Computed values

Measurements on Al2MgO4 (Fd-3m) find a bulk modulus of 199 GPa (single crystal, 295 K, Brillouin scattering). PET-OMAD, Reuss's bound at 300 K, on a structure that the potential relaxed and DFT didn't predicts that Al2MgO4 spinel has a K_0 of 178 GPa.
r2SCANh predicts that chalcopyrite AgAlSe2 (space group I-42d) has a formation energy of -0.79 eV atom⁻¹.
Measurements on TmCd (Pm-3m) find a = 3.645 Å (diffraction). OFR2 predicts that CsCl-type TmCd (space group Pm-3m) has a lattice parameter a of 3.638 Å.
When CdIn2S4 (Fd-3m) is measured, the static permittivity is 17. r2SCAN+rVV10 gives spinel CdIn2S4 an ε(0) of 12.3.
When V2Zr (Fd-3m) is measured, the Debye temperature is 219 K (Laves phase, calorimetric). BEEF-vdW gives C15 V2Zr a longitudinal velocity of sound of 4.85 km/s, a transverse acoustic velocity of 1.14 km/s and a θ_Debye of 151 K.
Experimentally, V5Si3 (I4/mcm) has a = 9.431, c = 4.756 Å (tetragonal). rVV10 gives V5Si3 (space group I4/mcm) a lattice parameter a of 9.416 Å and a unit cell dimension c of 4.739 Å.
As measured, Cu2MgS4Si (Pmn21) has a band gap of 3.2 eV (orthorhombic). PBE0 predicts that wurtzite-stannite Cu2MgS4Si (r2SCAN-optimized structure) has a calculated band gap of 3.77 eV.
In the lab, NiSO4·H2O (C2/c) shows a bulk modulus of 63.4 GPa (single crystal, single-crystal XRD in a diamond-anvil cell to 2.3 GPa). optB86b-vdW predicts that NiSO4·H2O (space group C2/c) has a K_0 of 71 GPa.
In the lab, HgF (I4/mmm) shows a formation enthalpy of -246.2 kJ/mol (298 K). r2SCANh predicts that the mercury fluoride HgF (space group I4/mmm) has a formation energy of -1.37 eV atom⁻¹.
AM05 predicts that spinel FeO4V2 has an elastic tensor component C33 of 234 GPa, an elastic tensor component C44 of 53.9 GPa and an elastic tensor component C66 of 53.9 GPa.
In experiments on CoI2 (P-3m1), a = 3.96 Å. DFT-PBEsol gives α-CoI2 a lattice parameter a of 3.797 Å and a unit cell dimension c of 6.285 Å.
vdW-DF-cx gives hcp Y (space group P63/mmc) a net spin moment of 0.00 Bohr magnetons per atom.
When Cu2NiSn (alloy, Fm-3m) is measured, the formation enthalpy is -56.39 kJ/mol (298 K, tin solution drop calorimetry). BEEF-vdW, with its ensemble's spread predicts that Cu2NiSn (space group Fm-3m) has a formation energy of 0.05 eV atom⁻¹.
Experimentally, PtTe (R-3m) has a = 3.958, c = 19.819 Å (295 K, powder X-ray diffraction). AM05 gives the platinum telluride PtTe (space group R-3m) a lattice parameter a of 3.965 Å and a unit cell dimension c of 19.981 Å.
HSE06+D3 predicts that N8Si5Sr2 (space group Pmn21) has a V/N of 11.8 Å^3/atom.
G0W0 from r2SCAN, plus r2SCAN's shift by spin-orbit coupling predicts that BiO12P3Pb3 (space group Cc) (r2SCAN-optimized structure) has a calculated band gap of 5.14 eV.
Experimentally, ErVO4 (I41/amd) has a = 7.095, c = 6.271 Å (single crystal, single-crystal X-ray diffraction). AM05 predicts that the erbium vanadium oxide ErVO4 (space group I41/amd) has a lattice parameter a of 7.069 Å and a unit cell dimension c of 6.200 Å.
PBE0 predicts that the Pd-Al compound Pd2Al (space group Pnma) has a lattice parameter a of 5.437 Å, a cell length b of 4.052 Å and a unit cell dimension c of 7.814 Å.
As measured, CaF2 (Fm-3m) has a = 5.46 Å (cubic). RPBE gives cubic CaF2 a lattice parameter a of 5.611 Å.
SCAN predicts that AlC3Nb4 MAX phase has an elastic tensor component C33 of 357 GPa, an elastic tensor component C44 of 165 GPa and an elastic tensor component C66 of 158 GPa.
r2SCANh gives Na2O3Si (space group Cmc21) a calculated band gap of 5.54 eV.
In experiments on AuTeI (P21/c), the optical gap is 0.9 eV (approximate value, spectral reflectance). DD-r2SCANH with spin-orbit coupling gives AuTeI (space group P21/c) (on the r2SCAN+rVV10 structure) a calculated E_g (direct) of 1.34 eV.
As measured, Ba2MgWO6 (Fm-3m) has a = 8.099 Å (powder X-ray diffraction). LAK predicts that double perovskite Ba2MgWO6 (space group Fm-3m) has a lattice parameter a of 8.169 Å.
Experimentally, CaO (Fm-3m) has a longitudinal speed of sound of 8.118 km/s (rock salt, 298 K, Hill average of single-crystal constants, ultrasonic pulse), a transverse speed of sound of 4.812 km/s (lime, polycrystal, 298 K, 98% dense, ultrasonic interferometry) and a Debye temperature of 671 K (300 K, from elastic constants). DFT-PBEsol gives lime (CaO) a longitudinal velocity of sound of 8.04 km/s, a transverse acoustic velocity of 4.83 km/s and a θ_Debye of 667 K.